B3LYP predicts that olivine LiFePO$_4$ has a ΔE$_f$ of -2.3 eV per atom. In experiments on it, the formation enthalpy is -1616 kJ/mol (high-temperature drop calorimetry).
revPBE predicts that PbAlO(BO3) [Pnma] has a bulk modulus B$_0$ of 65 GPa.
rev-vdW-DF2 predicts that orthorhombic Ni$_2$Si has a C$_{33}$ of 332 GPa, a C$_{44}$ of 51.3 GPa and a C$_{66}$ of 64.9 GPa.
HSE06+D3 gives BaHo$_2$ZnO$_5$ [Pnma, #62] a V/N of 13 Å^3/atom. Measurements on BaHo2ZnO5 (Pnma) find a volume of 13.87 Å³/atom (diffraction).